DFT results

Task: estimate the PBEsol result for SnTaNbO$_{6}$ (Cm) (+0.5% biaxial strain in the (001) plane) (remark: without LO-TO splitting).
Answer: highest zone-center phonon frequency 805 cm-1

Task: estimate the r2SCAN result for La$_{2}$CoSn (R3m) (+1.6% biaxial strain in the (11-20) plane).
Answer: density of states within about 0.2 eV of the Fermi level 0.913 states/eV per atom, mean Fermi velocity 2.278 10⁵ m/s, energy relative to the unstrained cell 1.827 meV/atom and mean in-plane stress, positive in tension 0.646 GPa

Task: estimate the ωB97X result for ordered Zn$_{0.5}$Cd$_{0.25}$Hg$_{0.25}$S$_{0.75}$Se$_{0.25}$ (Amm2) (+0.75% biaxial strain in the (100) plane).
Answer: calculated smallest direct gap 5.960 eV, energy relative to the unstrained cell 0.549 meV/atom and mean in-plane stress, positive in tension 0.891 GPa

Task: estimate the HSE06+BSE result for double perovskite Sr2AlTaO6 (Fm-3m).
Answer: binding energy of the lowest direct exciton 0.748 eV and refractive index at 589 nm with excitons 2.135

Task: estimate the r2SCAN result for CdZn3S2Se2 (Amm2).
Answer: hole mass (harmonic mean over directions) 0.376 m_e

Q: What does TPSS give for ordered Sr$_{2}$Ir$_{2}$Al$_{0.5}$Ga$_{0.5}$Si (I4mm)?
A: The density of states within about 0.4 eV of the Fermi level is 0.486 states/eV per atom.

Q: What does optB88-vdW give for LiHg$_{2}$TlS$_{4}$ (I-42m)?
A: The bulk modulus is 41 GPa.

Task: estimate the r2SCAN+rVV10 result for YIn$_{2}$SbTe$_{6}$ (Pm).
Answer: hole mass (harmonic mean over directions) 0.347 m_e

Q: What does MACE-MPA-0 (machine-learned potential) give for Mg$_{3}$Hg$_{4}$S$_{5}$Se$_{2}$ (R3m) (remark: without LO-TO splitting)?
A: The highest zone-center phonon frequency is 339 cm-1.

Q: What does PBEsol give for HfAsP (P4/nmm)?
A: The lattice constant a is 3.584 Å, the lattice constant c is 7.917 Å, the density is 9.289 g/cm³ and the mean distance to the nearest neighbour is 2.656 Å.

Q: What does r2SCAN0 give for MgPbC$_{4}$N$_{4}$S$_{4}$ (I-4)?
A: The calculated band gap is 3.88 eV.

Task: estimate the HSE06 result for Er$_{2}$O$_{2}$S (P-3m1).
Answer: largest spin moment on one atom 2.970 μB

Q: What does PBEsol give for Ti$_{2}$Co$_{3}$NiAl$_{6}$ (I4mm)?
A: The density of states within about 0.4 eV of the Fermi level is 0.638 states/eV per atom, the shear modulus (Hill average) is 92.02 GPa, the Young's modulus (Hill average) is 230.7 GPa, the highest zone-centre vibration of the computed cell is 384.6 cm⁻¹, the energy of mixing from TiNi2Al3 and TiCo2Al3 in the P4/mmm structure is 6.727 meV/atom and the Poisson's ratio (Hill average) is 0.253.

Task: estimate the HSE06+D3(BJ) result for HfTiSe4 (P2/m) (+2% biaxial strain in the (100) plane).
Answer: volume 22.7 Å³/atom

Q: What does PBEsol give for MoFe$_{4}$ (I4/m)?
A: The bulk modulus is 231 GPa.

Task: estimate the PBEsol result for MgHgSe2 (P-4m2) (+3.6% biaxial strain in the (001) plane) (remark: without LO-TO splitting).
Answer: highest zone-center phonon frequency 274 cm-1

Task: estimate the r2SCAN result for VMoC (P31m).
Answer: volume 11.6 Å³/atom

Q: What does r2SCAN give for KIrO$_{2}$ (P6$_{3}$/mmc) (remark: doubtful: two programs disagree under PBEsol)?
A: The formation energy is -1.14 eV/atom.

Q: What does r2SCAN give for LaNb$_{2}$Ru$_{3}$ (P4/mmm)?
A: The volume is 18.0 Å³/atom.

Task: estimate the r2SCAN result for ScIn$_{2}$N$_{3}$ (P3m1) (+2% biaxial strain in the (0001) plane).
Answer: lattice constant a 3.588 Å, lattice constant c 8.422 Å, density 5.599 g/cm³, mean distance to the nearest neighbour 2.142 Å, shortest distance from In to its first shell of neighbours 2.167 Å and longest distance from In to its first shell of neighbours 2.189 Å

Q: What does GFN1-xTB (tight binding) give for Ga$_{5}$N$_{4}$Sb (Imm2) (remark: doubtful: the cell isn't fully relaxed)?
A: The volume is 14.9 Å³/atom.

Task: estimate the r2SCAN+SOC result for SiC$_{2}$As$_{4}$ (Pn-3m).
Answer: formation energy 1.72 eV/atom

Q: What does PBEsol+D3(BJ) give for CsO$_{4}$Br (F-43m) (on the lattice of CsO4Cl)?
A: The calculated band gap is 3.06 eV.

Task: estimate the r2SCAN result for AlNbO$_{4}$ (P2/c) (+2% biaxial strain in the (100) plane, other dimensions held) (remark: without LO-TO splitting).
Answer: highest zone-center phonon frequency 811 cm-1

Q: What does DD-RSH-CAM+SOC give for Na$_{2}$SrPbCl$_{6}$ (R3) (+1.12% shear strain between [11-20] and [1-100])?
A: The calculated smallest direct gap is 6.352 eV.

Task: estimate the r2SCAN result for Sc$_{2}$YAl$_{2}$N$_{5}$ (R3m).
Answer: calculated smallest direct gap 1.512 eV

Q: What does PBEsol give for YCrO$_{3}$ (R-3c) (on the lattice of LaCrO3) (remark: without LO-TO splitting)?
A: The highest zone-center phonon frequency is 621 cm-1.

Q: What does GFN1-xTB (tight binding) give for InB3N4 (P-43m) (-1% biaxial strain in the (111) plane)?
A: The energy relative to the unstrained cell is 2.497 meV/atom and the mean in-plane stress, positive in tension is -4.979 GPa.

Q: What does HSE06 give for Zr$_{2}$N$_{2}$Se (P6$_{3}$/mmc) (at 4 GPa)?
A: The calculated smallest direct gap is 2.505 eV.

Task: estimate the r2SCAN result for In$_{4}$Al$_{2}$NSb$_{5}$ (Pm).
Answer: mean distance from the Sb site to its 4 nearest neighbours 2.761 Å

Task: estimate the PET-OMAD-S (machine-learned potential) result for Al3NPAs (P3m1) (+2% uniaxial strain along [1-100], other dimensions held).
Answer: energy relative to the unstrained cell 2.562 meV/atom and uniaxial stress, positive in tension 2.259 GPa

In experiments on BeTe (F-43m), the C11 is 89 GPa (film, Raman frequencies of folded acoustic phonons).
Q: What does PET-OMAD-S (machine-learned potential) give for B3 BeTe?
A: The shear modulus (Hill average) is 38.49 GPa, the Young's modulus (Hill average) is 94.63 GPa, the elastic constant C11 is 94.38 GPa, the elastic constant C12 is 40.22 GPa, the elastic constant C44 is 48.72 GPa and the Poisson's ratio (Hill average) is 0.229.